Bi2BaO6 (P-31m)
functional: HSE06 hybrid DFT
calculated band-gap energy: 2.82 eV
experimental value: optical gap = 1.93 eV (diffuse reflectance)

FeRb2IO6 (Fm-3m)
functional: r²SCAN+rVV10
maximum local moment m_max: 3.86 μ_B
magnetisation μ0M: 0.00 T
energy of the lowest non-ferromagnetic order relative to the ferromagnetic state: -86 meV per magnetic atom

CsIClF3 (Immm)
functional: HSE06 hybrid DFT
calculated smallest direct gap: 3.67 eV

VMnO3 (Cc)
functional: r2SCAN meta-GGA
average volume per atom: 10.1 Å3/atom

selenium dioxide (Cccm)
functional: r²SCAN+rVV10
average volume per atom: 17.3 Å3/atom
experimental value: SeO2 (P42/mbc): volume = 14.75 Å³/atom (286 K, diffraction)

BaSrMgWO6 (F-43m)
functional: HSE06 hybrid DFT
calculated band-gap energy: 4.41 eV

CaBe2N2 (I4/mcm)
functional: an optimally tuned hybrid
calculated band-gap energy: 4.19 eV

Be2LaH7 (P1)
functional: r2SCAN meta-GGA
formation energy from the elements: -0.33 eV per atom

NbYCa2O6 (P21/c)
functional: r2SCAN meta-GGA
magnetization M: 0.00 Bohr magnetons per atom

ErP (Fm-3m)
functional: r2SCAN meta-GGA
formation energy from the elements: -1.86 eV per atom

Pb7Mn2O11 (R3)
functional: r²SCAN+U
calculated density: 6.71 g/cm³
energy above the lowest-energy combination of other phases: 287 meV/atom

Tl3SmLi4 (Ima2)
functional: r2SCAN meta-GGA
average volume per atom: 21.3 Å3/atom

GaMoF4 (I41md)
functional: r²SCAN+U
calculated band-gap energy: 3.25 eV

Al2RaTe4 (Cccm)
functional: r2SCAN meta-GGA
formation energy from the elements: -1.06 eV per atom

Eu2Sr2Sb2O (I4/mmm)
functional: r²SCAN+rVV10
calculated density: 6.02 g/cm³
energy above the lowest-energy combination of other phases: -22 meV/atom
cohesive energy: 4.31 eV per atom
N(EF): 0.07 per eV per atom

CoNiKS2 (I-4m2)
functional: r2SCAN meta-GGA
calculated band-gap energy: 0.00 eV

OsMnRb2H6 (P-3m1)
functional: r²SCAN+rVV10
average volume per atom: 15.8 Å3/atom

Mn3AgF10 (C2/m)
functional: DFT (PBE)
maximum local moment m_max: 3.33 μ_B
magnetisation μ0M: 0.69 T
energy of the lowest non-ferromagnetic order relative to the ferromagnetic state: 17 meV per magnetic atom

Tm2SeS2 (P1)
functional: r2SCAN meta-GGA
remark: 4f moments left out
magnetization M: 0.00 Bohr magnetons per atom

VCrF5 (C2/c)
functional: r²SCAN+U+rVV10
magnetization M: 0.00 Bohr magnetons per atom
experimental value: saturation moment per atom = 0.123 μB

HgTlOF (P21/m)
functional: HSE06 hybrid DFT
calculated band-gap energy: 1.48 eV

rutile manganese(II) fluoride
functional: r²SCAN+U
energy lowering from the trial's own spin structure to the most stable one found, whether collinear or non-collinear: 0.0 meV per magnetic atom
energy gain of noncollinear order at fixed geometry: 0.0 meV per magnetic atom
stabilisation energy of non-collinear magnetic order with respect to the lowest-energy collinear order: 0.0 meV per magnetic atom
energy gain of noncoplanar order over the lowest coplanar or collinear state: 0.0 meV per magnetic atom
stabilisation of the most favourable collinear or non-collinear magnetic structure with respect to FM: 18 meV per magnetic atom
magnetisation μ₀M with spins free to rotate: 0.00 T

CrV2O6 (Pc)
functional: r²SCAN+U
calculated density: 4.64 g/cm³
energy above the lowest-energy combination of other phases: 27 meV/atom

Sr2GeAs2 (P21/c)
functional: r²SCAN+rVV10
average volume per atom: 27.4 Å3/atom